DFT results

Compound	Symmetry	Case	Functional	Remark	Result	observed
LaTiPt2Ga	I-4m2	-	PBEsol	-	single-crystal elastic constant C33 191.6 GPa; single-crystal elastic constant C44 27.56 GPa; Drude plasma energy ħω_p averaged over directions 3.052 eV; unscreened plasma energy in the basal plane 3.552 eV; Drude plasma energy ħω_p along the c axis 1.646 eV; ρ × λ (directional average) 16.88 10⁻¹⁶ Ω m²	-
cubic MgZrIrAl	F-43m	lattice parameters set to MgZrIrIn values	r2SCAN	-	computed minimum vertical band gap 1.515 eV	-
trigonal Sn2Sc2Te5	P-3m1	-	r2SCAN+rVV10	-	mass per unit volume 5.735 g/cm³; mean nearest-neighbor separation 2.996 Å; length of lattice vector a 4.281 Å; c-axis length 17.61 Å; average of the 6 shortest interatomic distances from the Sc site 2.974 Å	-
cubic TiMo2Mn	F-43m	-	MACE-MPA-0 (machine-learned potential)	-	K_0 211 GPa	-
NaLiAl2O4	R-3m	1 + 1 superlattice	PET-MAD-S 1.6 (machine-learned potential)	-	K_0 145 GPa	-
tetragonal ScYN2	P4mm	-	r2SCAN	doubtful	conduction-band effective mass 0.23 m_0	-
cubic Ba2ScSnO6	Fm-3m	-	LDA	-	K_0 152 GPa	-
CuAu-I GaAlAs2	-	-	DD-r2SCANH	-	computed minimum vertical band gap 1.968 eV	-
orthorhombic HfNb3Ta4Ge4	Amm2	-	MACE-MPA-0 (machine-learned potential)	-	frequency of the highest optical mode at Γ in the computed cell 247.5 1/cm	-
orthorhombic ZrVCu	Imma	-	PBEsol	-	ΔE_f -0.01 eV per atom	-
orthorhombic InHI	Immm	-	PBEsol	-	lowest ω_opt(Γ) (< 0 if imaginary) 25.48 1/cm; orientationally averaged electronic relative permittivity ε_r,∞ 7.001; static refractive index n(0) averaged over directions 2.646	-
monoclinic HfTaPt10	C2/m	-1% biaxial strain parallel to (001)	r2SCAN	-	average DOS within approximately ±0.4 eV of the Fermi level 0.700 states/eV per atom; direction-averaged in-plane stress σ_ip (positive for tension) -3.039 GPa	-
orthorhombic VAu4	Fmmm	-	r2SCAN	-	average DOS within approximately ±0.4 eV of the Fermi level 0.626 states/eV per atom	-
chalcopyrite InGaP2	-	-	HSE06	-	ΔE_f -0.42 eV per atom	-
trigonal HfSnPtS6	P3m1	-	HSE06	-	computed minimum vertical band gap 2.266 eV; directional harmonic mean hole mass ⟨1/m_h*⟩⁻¹ 1.454 m_0	-
tetragonal SrLaYAg	P4mm	lattice parameters set to CaLaYAg values	PBEsol	-	mean nearest-neighbor separation 3.199 Å; average of the 13 shortest interatomic distances from the Sr site 3.604 Å	-
D022 TaPd3	I4/mmm	+1.2% [100] uniaxial strain	v2-sregTM	-	average DOS within approximately ±0.2 eV of the Fermi level 0.362 states/eV per atom; mean Fermi velocity ⟨v_F⟩ 5.272 10⁵ m/s	-
18R-zinc sulfide	-	-	SevenNet-0 (machine-learned potential)	-	volume per atom 20.3 Å3/atom	ZnS (P63mc): volume 19.81 Å³/atom (diffraction)
tetragonal ZnAl2SnN4	I-42m	-	r2SCAN	-	static dielectric constant ε_0 9.5	-
rhombohedral zinc metasilicate (ZnSiO3)	R3c	-	PBEsol	-	K_0 250 GPa	ZnSiO3 (high-pressure P21/c clinopyroxene): bulk modulus 68 GPa (K0 of high-pressure phase)
tetragonal MgTl2SiSe4	I-42m	-	GLLB-SC	-	computed minimum vertical band gap 1.764 eV	-
HfW2O8	P-3m1	-0.8% biaxial strain in the (0001) plane	r2SCAN+D3(BJ)	-	volume per atom 16.0 Å3/atom	-
Ga7P3As2Sb2	R3m	-	GFN1-xTB (tight binding)	-	isotropic shear modulus μ (Hill approximation) 25.88 GPa; Young's modulus (Voigt–Reuss–Hill average) 68.02 GPa; single-crystal elastic constant C11 98.19 GPa; single-crystal elastic constant C12 46.25 GPa; single-crystal elastic constant C13 35.31 GPa; single-crystal elastic constant C33 118.5 GPa	-
monoclinic BiAlPAs	Cc	-	r2SCAN	-	Debye temperature from elastic constants 231.6 K	-